Calculated properties

When Li2CaMgC4N2 in Cm (no spin) is calculated with r2SCAN, the volume per atom is 11.7 Å^3/atom.

When TiSI in Pmmn is calculated with r2SCAN+rVV10, the volume per atom is 25.0 Å^3/atom.

We ran r2SCAN on Mn3CN in C2/m and found that its volume per atom is 10.3 Å^3/atom.

When Bi2O3 in Fd-3m is calculated with r2SCAN, the volume per atom is 18.1 Å^3/atom. Measurements on Bi2O3 (P-421c) find a volume of 16.88 Å³/atom (diffraction).

We ran r2SCAN+rVV10 on CuPS4 in C2/c and found that its volume per atom is 24.1 Å^3/atom.

When CsCuTe in Cmcm is calculated with r2SCAN, the volume per atom is 41.1 Å^3/atom.

We ran r2SCANh on CaLaH5 in R3m and found that its volume per atom is 12.1 Å^3/atom.

When CsTl4I5 in Cmmm is calculated with r2SCAN+rVV10, the volume per atom is 40.3 Å^3/atom.